First-principles data

| compound | symmetry | system | theory | remark | result | experiment |
|---|---|---|---|---|---|---|
| NaBa2C6S2 | P-3m1 | - | GGA-PBEsol | - | heat of formation -0.7 eV/atom | - |
| Cs8Zn3BeTi4O16 | C2 | wavelength: 1064 | crystal optics for second-harmonic generation (r2SCAN's bands, shifted to HSE06's gap) | - | birefringence at 1064 nm 0.003 | - |
| MoIrPt | Imm2 | - | r²SCAN | - | atomic volume 15 Å3/atom | - |
| LiGeB3 | Pa-3 | - | r²SCAN | - | electronic part of the relative permittivity at the r²SCAN level 7.46 | - |
| Pb2PoTe | I41/amd | - | r2SCAN+rVV10 | - | density ρ 8.86 g/cm^3; decomposition energy (negative if stable) 3 meV/atom; cohesive energy (E_coh) 3.20 eV/atom | - |
| BAsO3 | P212121 | - | HSE06+D3 | - | HSE06 maximum zone-center phonon frequency without the non-analytical term correction 1452 cm⁻¹; strongest IR line intensity normalized to the sum of all IR intensities, calculated with HSE06 24 %; integrated molar absorption coefficient of the strongest IR line at the HSE06 level 1129 km/mol per formula unit; total IR intensity per unit volume (HSE06) 73.75 km/mol per Å³; strongest IR-active phonon frequency from the HSE06 hybrid functional 1293 cm⁻¹ | - |
| Sc3HfN4 | Cmmm | - | r2SCAN+rVV10, from the optical spectrum | - | free-carrier plasma energy 5.20 eV | - |
| Ba3PbS4 | Pm-3m | - | r2SCAN+rVV10 | - | bulk modulus K 49 GPa | - |
| CaAlSi | Pnma | (112) surface | r²SCAN | - | electron work function 3.6 eV | - |
| CaTa2O6 | Pnma | - | HSE | - | calculated direct gap Eg^dir 5.15 eV | - |
| YHfZrPt2AuSb4 | I212121 | - | r²SCAN | - | G 46 GPa; elastic modulus (E) 123 GPa | - |
| Mg2NiO3 | P-3m1 | temperature: 300 | r²SCAN | without scattering by spins | κL along the highest-κ direction at 300 K (r2SCAN, BTE) 26.21 W/m-K; isotropic average of the lattice thermal conductivity tensor at 300 K without isotopic disorder (phonon Boltzmann equation, r2SCAN meta-GGA) 25.01 W/m-K; κph,a (300 K, r2SCAN BTE) 26.21 W/m-K; phonon thermal conductivity along b at 300 K from r²SCAN Boltzmann transport calculations 26.21 W/m-K; c-axis phonon thermal conductivity κph at T = 300 K (Boltzmann transport equation, r²SCAN meta-GGA) 17.85 W/m-K | - |
| LuYCo4 | P-3m1 | spin-unpolarized | r²SCAN | - | G 59.3 GPa; elastic modulus (E) 157 GPa | - |
| Li2PdH3 | C2/m | - | r²SCAN | - | density ρ 3.99 g/cm^3; decomposition energy (negative if stable) 18 meV/atom; cohesive energy (E_coh) 2.78 eV/atom; DOS at EF 0.06 per eV per atom | - |
| CsZnGaTe3 | C2/c | - | r²SCAN | - | G 11 GPa; elastic modulus (E) 29 GPa | - |
| BeB2S4 | Pc | (010) slab | r²SCAN | - | E_vac − E_VBM 6.2 eV | - |
| PaTcGe | Pnma | - | r²SCAN | - | net transport spin polarization along the majority-spin direction 0.00 %; ħω_p (minimum over directions) 1.33 eV; max. eigenvalue of the ωp tensor 1.97 eV; ρ0λ 51.4 10⁻¹⁶ Ω m²; best-axis ρλ product 36.0 10⁻¹⁶ Ω m²; ρλ along the worst axis 74.8 10⁻¹⁶ Ω m² | - |
| Ba2Hg6ZrTi7O24 | R3 | - | r2SCANh, of the electrons alone, at long wavelengths | - | index of refraction (n) 2.403; birefringence Δn 0.068 | - |
| Cs2RbVTe4 | Pnma | - | HSE | - | calculated bandgap 1.7 eV | - |
| BaMgSnWO6 | R3m | - | r²SCAN | - | magnetization M 0.0 μ_B/atom | - |
| SbAs | P63mc | - | HSE06 with spin-orbit coupling | - | calculated bandgap 0.0 eV | SbAs (R3m): band gap = 0 eV (metallic, no gap) |
| NiCr2O7 | Pnma | - | r2SCAN+U | - | atomic volume 16 Å3/atom | - |
| SrTa2O6 | P-31m | - | r²SCAN | - | high-frequency dielectric constant 3.77; lowest optical phonon frequency at Γ -17 cm⁻¹; highest optical phonon frequency for q → 0 including the nonanalytic term 767 cm⁻¹; static birefringence 1.67 | - |
| MnGe2O6 | Pnnm | - | r²SCAN | - | atomic volume 9 Å3/atom | - |
| Mo4P3Te2 | R3m | - | optB88-vdW | - | heat of formation -0.5 eV/atom | - |
| SrLa2Si2S2 | R-3m | spin-orbit: if heavy | phonons alone in r2SCAN, at 300 K | - | ρph(300 K) from r2SCAN with any SOC correction 34.26 micro-ohm cm; electron MFP at 300 K (r²SCAN, incl. SOC correction if any) 8.8 nm | - |
| Mg2HfB6 | P6/mmm | - | anisotropic Eliashberg theory in r2SCAN | - | anisotropic Migdal–Eliashberg critical temperature Tc calculated with r²SCAN 41.9 K | - |
| CuZnAsO4 | P31 | - | r2SCAN+U | - | magnetization M 0.0 μ_B/atom | - |
| gamma-Li3PS4 | - | (010) slab | r2SCAN+rVV10 | - | surface formation energy 0.4 J m⁻² | - |
| PaTa2B3O12 | C2/c | - | HSE | - | calculated bandgap 4.8 eV | - |
| B1 CeS | - | - | r²SCAN | - | atomic volume 24 Å3/atom | volume = 24.11 Å³/atom (diffraction) |
| LiMgPtSn | F-43m | - | r²SCAN | - | magnetization M 0.0 μ_B/atom | - |